DFT results

Q: What does DFT (PBEsol) give for Ba₃Al₂GeSi (space group #12)?
A: The volume is 31 Å³ per atom.

Q: What does PET-OMat-S+D3(BJ) (machine-learned potential) give for C₆N₄ (space group #221)?
A: The volume is 7 Å³ per atom.

Task: estimate the PET-OMat-S (machine-learned potential) result for kesterite CdCu₂GeSe₄ (space group #82).
Answer: volume 24 Å³ per atom

Task: estimate the r2SCAN meta-GGA result for CuSi (space group #71).
Answer: volume 14 Å³ per atom

Q: What does DFT (PBEsol) give for Pd2Pt6In (space group Imm2) (+2.25% biaxial strain in the (100) plane)?
A: The volume is 15 Å³ per atom.

Q: What does r2SCAN meta-GGA give for Ga₄SnSb₂Te (space group #8)?
A: The volume is 30 Å³ per atom.

Q: What does r2SCAN+D3(BJ) give for C₆H₁₄AuN₄O₁₂ (space group #2)?
A: The volume is 9 Å³ per atom.

Q: What does SevenNet-0 (machine-learned potential) give for Y₃In₂N₅ (space group #71)?
A: The volume is 14 Å³ per atom.

Task: estimate the SOGGA result for Mg2ZrNi4Ge (space group P4/mmm).
Answer: volume 14 Å³ per atom

Q: What does r2SCAN meta-GGA give for MnFe₆Ge (space group #187) (uniaxial [112̄0] strain of +3.6%)?
A: The volume is 12 Å³ per atom.

Task: estimate the DFT (PBEsol) result for Ca₃LaSe₄ (space group #65) (uniaxial [010] strain of -2.25%).
Answer: volume 25 Å³ per atom

Q: What does DFT (PBEsol) give for AgBC₄N₄ (space group #215) (uniaxial [001] strain of +0.8%)?
A: The volume is 18 Å³ per atom.

Q: What does DFT (PBEsol) give for Mn₃Pt (space group #221) (up-up-down magnetic order)?
A: The volume is 12 Å³ per atom.

Q: What does DFT-LDA give for UPd₅Al₂ (space group #139)?
A: The volume is 15 Å³ per atom.

Task: estimate the rev-vdW-DF2 result for Li₂RhGa (space group #216) (+1.2% biaxial strain parallel to (001)).
Answer: volume 14 Å³ per atom
Experimentally, unstrained Li2RhGa (F-43m) has a volume of 13.72 Å³/atom (diffraction).

Q: What does r2SCAN meta-GGA give for Y₂Fe₂In (space group #65) (-1.6% biaxial strain parallel to (010))?
A: The volume is 20 Å³ per atom.

Q: What does r2SCAN meta-GGA give for Zn₂GaGe (space group #51) (remark: doubtful: it relaxed to a cell whose proportions differ from the given one's by over 8%)?
A: The volume is 17 Å³ per atom.

Task: estimate the r2SCAN+D3(BJ) result for C4Se6 (space group P21/c) (at 4 GPa).
Answer: volume 19 Å³ per atom

Q: What does DFT (PBEsol) give for V3Co2 (space group C2/c)?
A: The volume is 12 Å³ per atom.

Q: What does DFT (PBEsol) give for GeIn₂S₂Te₂ (space group #25) (at p = 0.5 GPa)?
A: The volume is 25 Å³ per atom.

Task: estimate the WC result for Ca₃AsBrCl₂ (space group #123).
Answer: volume 27 Å³ per atom

Task: estimate the rev-vdW-DF2 result for Zr₂TiS₆ (space group #162) (P3̄1m configuration, 67% heteroatomic pairs).
Answer: volume 21 Å³ per atom

Q: What does DFT (PBEsol) give for La₄ZnCdAs₈ (space group #121) (uniaxial [100] strain of +1%)?
A: The volume is 24 Å³ per atom.

Task: estimate the DFT (PBEsol) result for MgSc₃O (space group #65).
Answer: volume 18 Å³ per atom

Task: estimate the DFT (PBEsol) result for FeTl₁₂ (space group #204).
Answer: volume 27 Å³ per atom

Task: estimate the HSE12 result for VW₇ (space group #123).
Answer: volume 15 Å³ per atom

Q: What does HSE12 give for Hf₂O₃ (space group #12)?
A: The volume is 13 Å³ per atom.

Q: What does r2SCAN meta-GGA give for Cs2NaGaBr6 (space group Fm-3m)?
A: The volume is 33 Å³ per atom.

Q: What does r2SCAN+D3(BJ) give for Ag2N2C2SO (space group Pm)?
A: The volume is 16 Å³ per atom.

Task: estimate the r2SCAN meta-GGA result for GeRuSi (space group Pnma).
Answer: volume 15 Å³ per atom

Q: What does PET-MAD-S 1.6+D3(BJ) (machine-learned potential) give for GaSCl (space group R3m)?
A: The volume is 23 Å³ per atom.

Task: estimate the EAM (force field) result for Pt4Cu3Al (space group I4/mmm) (+2% biaxial strain in the (001) plane) (remark: doubtful: it relaxed to a cell whose proportions differ from the given one's by over 8%).
Answer: volume 13 Å³ per atom